First-principles data

We ran GGA-PBEsol on Mo2Co2NiSi4 [P3m1] (-1.5% biaxial strain in the (0001) plane) and found that its computed energy band gap is 0.00 eV.
As measured, MoN (P63mc) has a volume of 10.01 Å³/atom (diffraction). When MoN (molybdenum mononitride) [P6₃/mmc, #194] is calculated with DFT-LDA, the mean atomic volume is 9.7 Å^3/atom.
Experiment gives ZnTe (F-43m) a volume of 28.22 Å³/atom (diffraction). We ran bond-order (force field) on ZnTe [F-43m] and found that its mean atomic volume is 27.4 Å^3/atom.
We ran rev-vdW-DF2 on NbTaP₂ [Cm, #8] (remark: doubtful: it includes the strain energy of another functional's geometry) and found that its ΔE vs. Pmm2 order is 0.092 meV per atom.